DFT results

Calculations on Na3AlAs2 (space group Ibam) with r2SCAN meta-GGA yield a B_0 of 25 GPa.
Calculations on orthorhombic BaCa₂Pd (space group Cmcm) with r2SCAN+rVV10 yield a B_0 of 21 GPa.
As measured, Co (Fm-3m) has a mean surface energy of 1.95 J/m² (solid at melting point). With r2SCAN meta-GGA, we obtain for the bcc cobalt metal(321) surface a surface formation energy of 2.7 J/m^2.
With r2SCAN meta-GGA, we obtain for LaCd3As3 (space group P63/mmc) (no spin) an enthalpy of formation of -0.7 eV per atom.
With r2SCAN meta-GGA, we obtain for the cubic Th₃ScN(111) surface (space group Pm3̄m) a surface formation energy of 1.2 J/m^2.
Calculations on cubic Ti₃Zn₂N (space group P4₁32) with r2SCAN meta-GGA yield an enthalpy of formation of -0.8 eV per atom.
Calculations on orthorhombic Ir₂Pd (space group Immm) with r2SCAN meta-GGA yield a B_0 of 308 GPa.
With r2SCAN+U, we obtain for tetragonal NaCuO (space group I4/mmm) a shear modulus μ of 24 GPa and a Young's modulus E of 62 GPa.
Calculations on the cubic AgIn₂(331) surface (space group Fm3̄m) with r2SCAN meta-GGA yield a workfunction of 4.1 eV.
With r2SCAN+U+rVV10, we obtain for MnNbOF5·4H2O (space group P21) a B_0 of 20 GPa.
With r2SCAN meta-GGA, we obtain for HfMoAl (space group Amm2) an elongation of the equilibrium crystal habit of 1.03, an ECS flatness of 1.03, a Wulff-averaged surface energy of 2.282 J/m^2, a formation energy of a 5-nanometer particle of -0.046 eV per atom and a sphericity Ψ of the equilibrium particle shape of 0.98.
Calculations on the cubic Li₂PdAl(100) surface (space group F4̄3m) with DFT (PBEsol) yield a surface formation energy of 1.2 J/m^2.
With HSE06 hybrid DFT, we obtain for RbPbBr3 (space group Pnma) a calculated bandgap energy of 3.6 eV.
With r2SCAN meta-GGA, we obtain for monoclinic Zr₃₆Be (space group C2) (no spin) a mean atomic volume of 23 Å³ per atom.
Calculations on Cu2MgGeTe4 (space group I-42m) with r2SCAN+rVV10 yield a mean atomic volume of 28 Å³ per atom.
As measured, Cd2Nb2O7 (Fd-3m) has a volume of 12.67 Å³/atom (diffraction). Calculations on cubic cadmium niobate (space group Fd3̄m) with HSE06 hybrid DFT yield a mean atomic volume of 13 Å³ per atom.
With HSE06+D3, we obtain for Ga3SiCN3 (space group Pm) a calculated bandgap energy of 4.0 eV.
With G₀W₀@r2SCAN (with r2SCAN's spin-orbit coupling added), we obtain for orthorhombic ordered Ga₀.₅Al₀.₅N (space group Pna2₁) a calculated min. direct gap (G0W0, incl. SOC) of 4.89 eV and a calculated energy difference between the lowest direct and fundamental quasiparticle gaps (G₀W₀ including spin–orbit coupling) of 0.00 eV.
Calculations on NaTbSi2O6 (space group P-1) with r2SCAN meta-GGA yield a B_0 of 77 GPa.
With DFT (PBEsol), we obtain for orthorhombic Y₃C₂ (space group Fddd) a volumetric mass density of 4.89 g/cm3, a formation energy ΔE_cp relative to the most competing phases of 47 meV per atom and a D(E_F) of 0.18 per eV per atom.
With r2SCAN+U, we obtain for the monoclinic divanadium trioxide(111̄) surface a surface formation energy of 1.4 J/m^2.
With r2SCAN meta-GGA, we obtain for the chlorine interstitial in monoclinic Nb₁₀C₇ (space group C2/m) an interstitial chlorine binding energy of 0.02 eV, a ΔV_rel(Cl_i) of 10.3 Å3 and a change in total magnetic moment of the cell on adding one Cl atom of 0.00 μB.
With r2SCAN+rVV10, we obtain for K3GdBr3Cl3 (space group R3) (remark: the magnetic order is undecided) a net magnetic moment μ of 0.7 μB/atom.
Calculations on rhombohedral Ti₆Zn₇ (space group R3̄m) with r2SCAN meta-GGA yield a mean energy for a set of vacant lattice sites of 1.75 eV.
Calculations on wurtzite-stannite CZGeS with r2SCAN meta-GGA yield a shear modulus μ of 37 GPa and a Young's modulus E of 97 GPa.
With r2SCAN+rVV10, we obtain for the rhombohedral potassium metaantimonate(0001) surface (space group R3̄) a CBM depth below vacuum (semi-local functional) of 0.59 eV and a semilocal IP of 4.18 eV.
Calculations on the rhombohedral magnesium hafnate(011̄2) surface (space group R3c) with r2SCAN meta-GGA (remark: may be polar) yield a surface formation energy of 1.9 J/m^2.
In experiments on (NH4)2PtCl6 (Fm-3m), the formation enthalpy is -984 kJ/mol (cubic). With r2SCAN+rVV10, we obtain for cubic diammonium hexachloroplatinate (space group Fm3̄m) an enthalpy of formation of -0.7 eV per atom.
Calculations on orthorhombic AgSbSe (space group Pnma) with r2SCAN+rVV10 yield a volumetric mass density of 5.91 g/cm3, a formation energy ΔE_cp relative to the most competing phases of 70 meV per atom and a cohesive energy per atom of 2.98 eV per atom.
With r2SCAN meta-GGA, we obtain for orthorhombic LaPd₂ (space group Pnma) (no spin) a volumetric mass density of 9.07 g/cm3, a cohesive energy per atom of 4.84 eV per atom and a D(E_F) of 0.423 per eV per atom.
Calculations on the (210) surface of HfTa2N (space group P4/nmm) with DFT (PBEsol) yield a workfunction of 3.7 eV.
Calculations on tetragonal lanthanum oxytelluride (space group I4/mmm) with HSE06+D3 yield a calculated minimum direct band gap of 3.09 eV, a calculated band gap with SOC of 2.66 eV, a volumetric mass density of 6.84 g/cm3 and a formation energy ΔE_cp relative to the most competing phases of -216 meV per atom.